First-principles data

At the HSE06 level, the copper cadmium tin antimonide CuCdSn2Sb4 in I-4 shows a calculated band gap of 0.0 eV.

According to PBEsol, NbPS in Immm has a lowest optical phonon at the zone centre (negative if imaginary) of 98.74 cm⁻¹.

According to r2SCAN+D3(BJ), HfZrSe2Te2 in Cm (-1.5% biaxial strain in the (100) plane) has a longest distance from Zr to its first shell of neighbours of 2.896 Å and a strain normal to the (100) plane of 0.762 %.

According to HSE06, Mg3N2 in P63/mmc has a lowest optical phonon at the zone centre (negative if imaginary) of 143.1 cm⁻¹.

At the evGW@r2SCAN level, BaTiF6 in R-3m (+2.4% uniaxial strain along [11-20], other dimensions held) shows a calculated smallest direct gap of 11.01 eV.

According to HSEsol, half-Heusler SnPtZr has a calculated band gap of 1.3 eV.

According to LDA, ordered Al0.25Ga0.75S in C2 has a volume of 20 Å³ per atom.

At the r2SCAN level, ordered AlP0.5As0.5 in P-4m2 (at 1 GPa) shows a lowest optical phonon at the zone centre (negative if imaginary) of 129.1 cm⁻¹, a mean lattice thermal conductivity at 300 K of 66.98 W/(m K), a lattice thermal conductivity across the c axis at 300 K of 71.58 W/(m K), a lattice thermal conductivity along the c axis at 300 K of 57.81 W/(m K) and a mean lattice thermal conductivity at 300 K with a single isotope of each element of 66.98 W/(m K).

According to LDA, Ga2AlN3 in P3m1 (+3% uniaxial strain along [0001], other dimensions held) has a calculated band gap of 2.1 eV. In experiments on Ga2AlN3 (alloy, P63mc), the band gap is 4.09 eV (film, photoluminescence peak).

According to N12-SX, the magnesium titanium selenide MgTiSe3 in R-3 has a calculated smallest direct gap of 1.472 eV.

According to rMS-RPBEl, intermetallic SrCu2Al9 in P6/mmm has a density of states within about 0.4 eV of the Fermi level of 0.408 states/eV per atom.

At the optB86b-vdW level, ZrSe2 in R-3m shows a volume of 26 Å³ per atom.

At the r2SCAN level, B7NP6 in I-4m2 shows an electron effective mass of 0.34 electron masses.

At the HSE06 level, La2Ba2O2Se3 in C2/m shows a bulk modulus of 42 GPa.

At the HSE06 level, intermetallic TiMoNbIr in F-43m (remark: doubtful: it includes the strain energy of another functional's geometry) shows a formation energy of -0.4 eV per atom.

According to BEEF-vdW, GeBi4Te7 in P-3m1 has a volume of 36 Å³ per atom.

According to r2SCAN+D3(BJ), the bismuth aluminum selenide BiAlSe3 in R3m has a volume of 25 Å³ per atom.

According to PBEsol, intermetallic Ag2Zn3Al3 in R32 (remark: doubtful) has a density of states within about 0.2 eV of the Fermi level of 0.176 states/eV per atom.

According to AM05, CuRh2Pt in I4/mmm has a volume of 13 Å³ per atom.

According to HSE06, RhSn2 in I4/mcm (+1% biaxial strain in the (001) plane) has a calculated band gap of 0.0 eV. In the lab, unstrained RhSn2 (C16, I4/mcm) shows a band gap of 0 eV (a metal, no gap).

At the PBEsol level, SrTa2O6 in C2/m shows a static dielectric constant of 13. In experiments on SrTa2O6 (phase not stated), the static permittivity is 110.

At the r2SCAN level, the sodium silver zirconium selenide NaAg3ZrSe4 in P-43m (+1% biaxial strain in the (111) plane) (remark: without LO-TO splitting) shows a highest zone-center phonon of 268 cm⁻¹.

At the r2SCAN level, the magnesium strontium zinc oxide MgSrZn2O4 in I-42m shows a calculated band gap of 2.0 eV.

According to r2SCAN, ordered LaTa0.5Nb1.5Ru2 in C222 has a calculated band gap of 0.0 eV.

According to PBEsol+D3, the potassium tin antimonide KSnSb in P3m1 has a formation energy of -0.3 eV per atom.

According to DD-r2SCANH, the barium calcium tin sulfide Ba3Ca2SnS6 in C2 has a calculated band gap of 3.1 eV.

At the PET-OMat-S (machine-learned potential) level, SnCu2MgTe3Se in Cm shows a volume of 29 Å³ per atom.

According to MACE-MPA-0 (machine-learned potential), intermetallic NbW4 in I4/m has an elastic constant C44 of 109.3 GPa, a Poisson's ratio (Hill average) of 0.326, a longitudinal speed of sound in a polycrystal of 5.492 km/s, a transverse speed of sound in a polycrystal of 2.788 km/s and an elastic Debye temperature of 365.9 K.

According to HSE06, the manganese iridium cobalt germanide MnIrCoGe in F-43m (at 6 GPa) (remark: without LO-TO splitting) has a highest zone-center phonon of 274 cm⁻¹.

At the PBEsol+DMFT level, intermetallic RhPtAl2 in Fm-3m shows a calculated band gap of 0.0 eV.

At the PET-MAD-S 1.6+D3(BJ) (machine-learned potential) level, Ga8P7As in F-43m shows a formation energy of -0.5 eV per atom.

According to r2SCAN, the sodium magnesium chloride Na2MgCl4 in Cmmm has a calculated band gap of 6.1 eV.